RhBi2 (P21/c): calculated and measured properties

Density
- calculated, r²SCAN+rVV10: 11.81 g/cm³
- calculated, r2SCAN: 11.63 g/cm³
- calculated, PBE: 11.36 g/cm³
- calculated, PBEsol: 11.88 g/cm³
- experiment: 11.94 g/cm³ (α, X-ray)
- experiment: 11.79 g/cm³ (arsenopyrite, 298 K)
- experiment: 11.86 g/cm³ (α, pycnometric)
- experiment: 12.06 g/cm³ (α, powder, 293 K, annealed at 250 C, immersion in CCl4)

Volume
- calculated, r2SCAN: 24.79 Å³/atom
- calculated, PBE: 25.38 Å³/atom
- calculated, PBEsol: 24.19 Å³/atom
- calculated, MACE-MPA-0 (machine-learned potential): 25.36 Å³/atom
- calculated, r²SCAN+D3(BJ)-ATM: 24.46 Å³/atom
- calculated, revPBE: 25.73 Å³/atom
- calculated, SevenNet-0 (machine-learned potential): 25.47 Å³/atom
- calculated, r²SCAN+rVV10: 24.4 Å³/atom
- experiment: 24.14 Å³/atom (diffraction)